Experiment gives La3Re2O10 (C2/m) a volume of 13.31 Å³/atom (diffraction).
Q: What does GGA-PBE give for La3Re2O10 [No. 12]?
A: The mean atomic volume is 13.7 A^3/atom.

Q: What does DFT-LDA give for AuAgGa4 [No. 31] (remark: doubtful: the average over energy may be far from the value at the Fermi level itself, and can even change the other way)?
A: The electronic DOS in a window of about ±0.4 eV centered on the Fermi energy is 0.332 states/eV per atom.

Q: What does Stillinger-Weber (force field) give for an isolated sheet of W2SSe3 (in-plane uniaxial ε = +2%, ⊥ shortest lattice translation)?
A: The E_strained − E_unstrained is 4.667 meV atom⁻¹ and the uniaxial stress (tension positive) is 2.423 N/m.

Task: estimate the r²SCAN result for GeZr2O6 [No. 71].
Answer: mean atomic volume 10.4 A^3/atom